DFT results

barium tantalum oxide Ba$_{2}$Ta$_{15}$O$_{32}$ (R$\bar{3}$) | DFT-HSE06 | volume: 12.8 Å³ per atom [measured: volume 12.61 Å³/atom (diffraction)]
Mg2Cd2STe3 (Cm) | DFT-HSE06 | volume: 31.6 Å³ per atom
zirconium tin sulfide ZrSnS$_{4}$ (P2$_{1}$/m) | r2SCAN+D3(BJ) | volume: 23.0 Å³ per atom
tantalum telluride Ta$_{3}$Te$_{4}$ (P6$_{3}$/m) | DFT-PBEsol | volume: 25.0 Å³ per atom